{"formula": "Nb6InMg", "sg": "Pm-3", "case": "1/1 SL", "xc": "DFT (PBEsol)", "density [g/cm³]": 8.050, "mean distance to the nearest neighbour [Å]": 2.664, "lattice constant a [Å]": 5.238, "mean distance from Mg to its 12 nearest neighbours [Å]": 2.918, "mean distance from In to its 12 nearest neighbours [Å]": 2.938}
{"formula": "InBN2", "sg": "P3m1", "xc": "PET-OMAD-S (machine-learned potential)", "elastic constant C11 [GPa]": 86.00, "elastic constant C12 [GPa]": 259.1, "elastic constant C13 [GPa]": 109.6, "elastic constant C33 [GPa]": 544.1, "elastic constant C44 [GPa]": 62.63, "highest zone-centre vibration of the computed cell [cm⁻¹]": 1128}
{"formula": "Fe4RuPd", "sg": "Cmmm", "case": "1/1 SL", "xc": "MACE-MPA-0 (machine-learned potential)", "bulk modulus [GPa]": 184}
{"formula": "Nb2Ta2CN2", "sg": "I-4m2", "case": "1/1 SL", "xc": "PET-OMat-S (machine-learned potential)", "volume [Å³ per atom]": 12}
{"formula": "ZrSeTe", "case": "nanosheet, bilayer, parallel stacking, Se over Se", "xc": "DFT-LDA", "remark": "doubtful", "work function [eV]": 5.2}
{"formula": "germanium", "xc": "DFT-LDA", "calculated band gap [eV]": 0.0}
{"formula": "BiSbSe2Te", "case": "nanosheet, bilayer, parallel stacking, Se over Se", "xc": "r2SCAN+D3(BJ)", "ionization potential [eV]": 5.7}
{"formula": "ordered Zr0.5Ti0.5Si", "sg": "P21/m", "xc": "r2SCAN meta-GGA", "mean distance from Zr to its 7 nearest neighbours [Å]": 2.732}
{"formula": "Al2SeS", "case": "sheet, two layers, parallel, Se over S", "xc": "revPBE+D3(BJ)", "remark": "doubtful", "ionization potential [eV]": 5.9}
{"formula": "Ni2Pt2Co2FeMn", "sg": "P4mm", "case": "1/1 SL", "xc": "PET-OMat-S (machine-learned potential)", "energy of formation [eV per atom]": -0.1}
{"formula": "gallium selenide", "case": "nanosheet", "xc": "DFT-LDA", "energy of formation [eV per atom]": -0.5}
{"formula": "Cu2CeSiGe", "sg": "I4mm", "xc": "DFT (PBE)", "net moment [μB per atom]": 0.1}
{"formula": "ordered In0.75Ga0.25Se0.5S0.5", "sg": "P3m1", "xc": "PBE+D3(BJ)", "hole mass (harmonic mean over directions) [m_e]": 0.225}
{"formula": "Cr2Ti2CN3", "sg": "Cmm2", "case": "2/2 SL", "xc": "DFT (PBEsol)", "energy of formation [eV per atom]": -1.1}
{"formula": "cadmium chloride", "case": "nanosheet, bilayer, parallel stacking, Cl over Cl", "xc": "PET-OMAD-S+D3(BJ) (machine-learned potential)", "binding energy of the two layers [J/m²]": 0.168}
{"formula": "tin disulfide", "case": "nanosheet, parallel-stacked bilayer, S on top of Sn", "xc": "HSEsol", "electron affinity [eV]": 5.3}
{"formula": "PtPdGe2", "sg": "Pmn21", "xc": "optB88-vdW", "volume [Å³ per atom]": 17}
{"formula": "ScLu", "sg": "P-6m2", "xc": "r2SCAN+D3(BJ)-ATM", "density of states within about 0.4 eV of the Fermi level [states/eV per atom]": 1.561}
{"formula": "antiperovskite SnSr3O", "xc": "MACE-MPA-0+D3(BJ) (machine-learned potential)", "energy of formation [eV per atom]": -1.7}
{"formula": "NiPdTe2Se2", "sg": "P2", "case": "2/2 SL", "xc": "DFT (PBE)", "volume [Å³ per atom]": 23}
{"formula": "ordered In0.5Ga0.5P", "sg": "Pca21", "case": "2/2 SL", "xc": "DFT (PBE)", "density [g/cm³]": 4.362, "mean distance to the nearest neighbour [Å]": 2.430, "lattice constant a [Å]": 6.980, "lattice constant b [Å]": 8.117, "lattice constant c [Å]": 6.625, "mean distance from In to its 4 nearest neighbours [Å]": 2.567}
{"formula": "AlInCdS4", "case": "nanosheet, 180°-twisted bilayer with S directly above non-interfacial S", "xc": "DFT-LDA", "remark": "doubtful", "ionization potential [eV]": 5.0}
{"formula": "TlYbSSe", "sg": "R3m", "xc": "MACE-MPA-0 (machine-learned potential)", "remark": "doubtful: it relaxed to a cell whose proportions differ from the given one's by over 8%", "volume [Å³ per atom]": 26}
{"formula": "PdNiCo2GeSi3", "sg": "Pm", "case": "2/2 SL", "xc": "DFT (PBEsol)", "volume [Å³ per atom]": 13}
{"formula": "ordered TaAs0.5P0.5", "sg": "Imm2", "xc": "MACE-MPA-0 (machine-learned potential)", "energy of formation [eV per atom]": -0.7}
{"formula": "WS2", "case": "sheet, two layers, turned 180°, S over S", "xc": "rev-vdW-DF2", "binding energy of the two layers [J/m²]": 0.236}
{"formula": "hafnium ditelluride", "case": "nanosheet, double layer, interlayer rotation 180°, Te at the Hf top site", "xc": "SCAN", "density of states within about 0.2 eV of the Fermi level [states/eV per atom]": 0.244}
{"formula": "4H-zinc sulfide", "sg": "P63mc", "xc": "Stillinger-Weber (force field)", "volume [Å³ per atom]": 20, "experimental value": "volume = 19.81 Å³/atom (4-layer polytype, diffraction)"}
{"formula": "Nb5TaC6", "sg": "P-62m", "xc": "r2SCAN meta-GGA", "density [g/cm³]": 8.866, "mean distance to the nearest neighbour [Å]": 2.236, "lattice constant a [Å]": 5.385, "lattice constant c [Å]": 5.352, "mean distance from C to its 6 nearest neighbours [Å]": 2.239}
{"formula": "AlInGa2Sb4", "sg": "P-4m2", "case": "2 + 2 superlattice", "xc": "DFT (PBE)", "volume [Å³ per atom]": 32}
{"formula": "Ce2TeI2", "case": "nanosheet, parallel-stacked bilayer, I on top of Ce", "xc": "DFT (PBEsol)", "density of states within about 0.2 eV of the Fermi level [states/eV per atom]": 2.844, "spin polarisation near the Fermi level [%]": 81.88, "largest spin moment on one atom [μB]": 1.027}
{"formula": "2H-CuScO2", "sg": "P63/mmc", "xc": "LDA+U", "mean electron mass [electron masses]": 1.12}